DFT results

Within PBEsol, FeOs3In12 in Amm2 is found to have an absorption edge at α = 10 μm⁻¹ of 0.850 eV, a reflectivity at 589 nm of 47.79 %, a real refractive index (589 nm) of 4.798, an absorption index k at 589 nm of 1.772, a real refractive index (193 nm) of 0.826 and an absorption index k at 193 nm of 2.477.

Within TASK, selenium-site bismuth in tetradymite-type Sb2SeTe2 in #166 (1-in-7 replacement) is found to have a computed max. energy gap near E_F of 0.477 eV and a computed energy gap between occupied and unoccupied states of 0.000 eV. Experimentally, undoped Sb2SeTe2 (R-3m) has a band gap of 0.34 eV (296 K, optical transmission).

Within PET-OMat-S+D3(BJ) (machine-learned potential), WMo3Se4Te4 in #8 is found to have a minimum optical phonon frequency ω_min at the Γ point (imaginary modes negative) of 64.82 cm^-1.

CaAg5F8 in I-4 was studied in LDA, where its mean density of states in a window of roughly ±0.4 eV centred on E_F equals 0.481 states/eV per atom.

Within r²SCAN, Sr substituting for Hf (4-fold site) in Hf3Ge2 in P4/mbm (1 in 18) is found to have a cell parameter a of 7.199 Å, a c-axis length of 3.704 Å, an average bond length at the dopant site (4 nearest neighbors) of 2.891 Å and a ΔV_atom/V_atom of 2.431 %.

A neutral titanium antisite on the nickel site in TiNiAl2 intermetallic in #123 (32-atom simulation cell) was studied in vdW-DF3-opt2, where its mean density of states in a window of roughly ±0.4 eV centred on E_F equals 0.637 states/eV per atom.

Within r²SCAN, calcium-site scandium (next to 4 Ag and 4 Zn) in Ca3Ag2Zn intermetallic in #123 (1-in-12 replacement) is found to have a cell parameter a of 3.647 Å, a c-axis length of 10.97 Å, an average bond length at the dopant site (8 nearest neighbors) of 2.914 Å and a ΔV_atom/V_atom of -2.155 %.

Zinc-site indium in SrZnOTe in #4 (1-in-8 replacement) was studied in r²SCAN, where its net μ_spin per cell equals 1 μB and its maximum spin magnetic moment on a single atom equals 0.142 μB.

Within LDA, a (100)-oriented slab of CaAl2Te4 (calcium aluminum telluride) (thickness t ≈ 12 Å (ordered-cell indices)) is found to have an ionization potential (IP) of 5.76 eV.

CsRbCdSnTe4 in I222 was studied in HSE06, where its ρ equals 5.049 g/cm3, its average nearest-neighbor distance equals 3.036 Å, its average nearest-neighbor distance around Rb (CN = 10) equals 3.882 Å and its average nearest-neighbor distance around Cs (CN = 10) equals 3.882 Å.

A neutral S vacancy (3-fold site) in Rb2CaZn2S4 in C2/m (36-atom cell, from the pure elements) was studied in PET-OMat-S (machine-learned potential), where its energy of formation equals 3.08 eV.

Sc2Ta3C4 (scandium tantalum carbide) in #12 was studied in HSE12, where its mean density of states in a window of roughly ±0.2 eV centred on E_F equals 0.223 states/eV per atom.

A neutral molybdenum vacancy (site 1 of 4) in MoO3 (molybdenum oxide) in #1 (32-atom simulation cell) was studied in mBEEF, where its computed energy gap between occupied and unoccupied states equals 1.153 eV.

A (001) slab of Zr2NbCN2 in #139 (13.7 Å thick film) was studied in LDA, where its mean density of states in a window of roughly ±0.2 eV centred on E_F equals 0.299 states/eV per atom.

Within LDA, a (100) slab of RbKS (rubidium potassium sulfide) in #62 (12.2 Å thick film) is found to have an ionization potential (IP) of 2.38 eV.

Silicon-site antimony (5-fold site) in CaCu4Si3 (calcium copper silicide) in #123 (1-in-12 replacement) was studied in r2SCAN+SOC, where its mean density of states in a window of roughly ±0.4 eV centred on E_F equals 0.325 states/eV per atom.

The (100) surface of WTi2VO8 in Cmmm (9.8 Å film) was studied in r²SCAN (remark: not the ground state), where its maximum spin magnetic moment on a single atom equals 1.944 μB.

Within PBEsol, LuScTaNbO8 in #3 (remark: doubtful) is found to have a directional harmonic mean hole mass ⟨1/m_h*⟩⁻¹ of 2.480 mₑ.

Within PBEsol+D3(BJ), a neutral gallium vacancy (site 3 of 8) in Ga8P3As4Sb in #6 (32-atom simulation cell) is found to have a computed energy gap between occupied and unoccupied states of 0.000 eV.

Within PBEsol, LiMn3Pt4Sn4 intermetallic in #215 is found to have a net magnetic moment μ of 0.92 Bohr magnetons per atom.

I substituting for S (site 2 of 3) in Sr2SiS4 in P21/m (1 in 16) was studied in r²SCAN, where its net μ_spin per cell equals 1 μB and its maximum spin magnetic moment on a single atom equals 0.230 μB.

Within vdW-DF2, a neutral selenium antisite on the molybdenum site in MoVS2Se2 in #187 (24-atom simulation cell) is found to have a mean density of states in a window of roughly ±0.4 eV centred on E_F of 0.507 states/eV per atom, a spin polarization P close to the Fermi level of -21.73 %, a net μ_spin per cell of 2.998 μB and a maximum spin magnetic moment on a single atom of 0.855 μB.

Within PBEsol, Ge substituting for P in H2MnP2O7 in C2/c (1 in 8) is found to have a computed max. energy gap near E_F of 1.503 eV and a computed energy gap between occupied and unoccupied states of 0.038 eV.

A free-standing 2D crystal of TaS2H in #160 (thickness 1 layer) was studied in HSE06+D3, where its ionization potential (IP) equals 7.17 eV.